corundum-type gallium sesquioxide, (0001) in-plane biaxial strain of -1%; DFT (PBEsol); lattice constant a: 4.956 Å; lattice constant c: 13.56 Å; density: 6.474 g/cm³; mean distance to the nearest neighbour: 1.922 Å; shortest distance from O to its first shell of neighbours: 1.922 Å; longest distance from O to its first shell of neighbours: 2.072 Å; vs measured: unstrained Ga2O3 (α (corundum type), R-3c): a = 4.979, c = 13.429 Å (297 K, X-ray diffraction); unstrained Ga2O3 (α, R-3c): density = 6.44 g/cm³ (X-ray density)
RuFe2Ni (P4/mmm); DFT (PBE); lattice constant a: 2.977 Å; lattice constant c: 5.563 Å; density: 9.142 g/cm³; mean distance to the nearest neighbour: 2.506 Å
scandium indium nitride (Sc3InN4) (C2/m), (001) in-plane biaxial strain of -1.5%; DFT (PBEsol); lattice constant a: 20.64 Å; lattice constant b: 3.152 Å; lattice constant c: 5.584 Å; density: 5.616 g/cm³; mean distance to the nearest neighbour: 2.213 Å; shortest distance from Sc to its first shell of neighbours: 2.180 Å
F3NaOV (C2/m); PBE+U; lattice constant a: 13.39 Å; lattice constant b: 7.490 Å; lattice constant c: 6.694 Å; β of the conventional cell: 103.1 °
CoPd3 (P-6m2), at 2 GPa; DFT-LDA; lattice constant a: 2.661 Å; lattice constant c: 17.24 Å; density: 11.88 g/cm³; mean distance to the nearest neighbour: 2.588 Å; mean distance from the Co site to its 12 nearest neighbours: 2.606 Å
manganese silicide (Mn5Si3) (P63/mcm), (0001) in-plane biaxial strain of -1.5%; DFT (PBEsol); lattice constant a: 6.562 Å; lattice constant c: 4.576 Å; density: 6.984 g/cm³; mean distance to the nearest neighbour: 2.266 Å; shortest distance from Si to its first shell of neighbours: 2.258 Å; longest distance from Si to its first shell of neighbours: 2.672 Å; vs measured: unstrained Mn5Si3 (D8_8, P63/mcm): a = 6.9, c = 4.8 Å; unstrained Mn5Si3 (Mn5Si3 type, P63/mcm): density = 6.024 g/cm³
zinc gold aluminum oxide (ZnAuAlO4) (R3m); DFT (PBEsol); lattice constant a: 3.320 Å; lattice constant c: 24.94 Å; density: 7.392 g/cm³; mean distance to the nearest neighbour: 1.955 Å
zirconium titanium vanadium carbide (Zr2TiVC4) (Pmmm), uniaxial [100] strain of +1%; DFT (PBE); lattice constant a: 3.225 Å; lattice constant b: 4.472 Å; lattice constant c: 6.376 Å; density: 5.946 g/cm³; mean distance to the nearest neighbour: 2.236 Å; shortest distance from C to its first shell of neighbours: 2.236 Å
Li2Ga (Cmcm), +0.5% biaxial strain in the (010) plane; r2SCAN meta-GGA; lattice constant a: 4.528 Å; lattice constant c: 4.331 Å; density: 3.044 g/cm³; longest distance from Li to its first shell of neighbours: 3.263 Å; strain normal to the (010) plane: -0.391 %; vs measured: Li2Ga (Cmcm): a = 4.562, b = 9.542, c = 4.364 Å (diffraction, on the paper's own axes)
BiMg14Si (Amm2), (001) in-plane biaxial strain of -0.75%; DFT (PBE); lattice constant a: 10.14 Å; lattice constant b: 6.439 Å; lattice constant c: 11.04 Å; density: 2.658 g/cm³; mean distance to the nearest neighbour: 3.091 Å; shortest distance from Mg to its first shell of neighbours: 3.010 Å
dilead trioxide (Cmcm), uniaxial [100] strain of -1%; DFT (PBEsol); lattice constant a: 3.318 Å; lattice constant b: 11.11 Å; lattice constant c: 8.172 Å; density: 10.19 g/cm³; mean distance to the nearest neighbour: 2.242 Å; shortest distance from Pb to its first shell of neighbours: 2.206 Å; vs measured: unstrained Pb2O3 (P21/c): density = 10.05 g/cm³ (298 K)
AlAs6In6P (Cm), (010) in-plane biaxial strain of +1%; r2SCAN meta-GGA; lattice constant a: 14.24 Å; lattice constant b: 4.221 Å; lattice constant c: 12.89 Å; density: 5.154 g/cm³; mean distance to the nearest neighbour: 2.586 Å; shortest distance from As to its first shell of neighbours: 2.485 Å
cesium rubidium zirconium fluoride (CsRbZrF6) (P-3m1), uniaxial [1-100] strain of +0.75%; r2SCAN meta-GGA; lattice constant a: 6.308 Å; lattice constant c: 9.699 Å; density: 4.231 g/cm³; mean distance to the nearest neighbour: 2.236 Å; shortest distance from Cs to its first shell of neighbours: 3.003 Å; longest distance from Cs to its first shell of neighbours: 3.231 Å
potassium neodymium vanadium oxide (KNdV3O8) (R-3); PBE+U; lattice constant a: 6.497 Å; lattice constant c: 30.62 Å
intermetallic Fe2PtNi5 (Pmmm), (001) in-plane biaxial strain of -1%; DFT (PBE); lattice constant a: 3.586 Å; lattice constant b: 3.586 Å; lattice constant c: 7.279 Å; density: 10.65 g/cm³; mean distance to the nearest neighbour: 2.511 Å; shortest distance from Ni to its first shell of neighbours: 2.499 Å
AsGa3PSb (P3m1), (0001) in-plane biaxial strain of -1.5%; DFT (PBEsol); lattice constant a: 3.997 Å; lattice constant c: 10.04 Å; density: 5.224 g/cm³; mean distance to the nearest neighbour: 2.424 Å; shortest distance from Ga to its first shell of neighbours: 2.361 Å; longest distance from Ga to its first shell of neighbours: 2.639 Å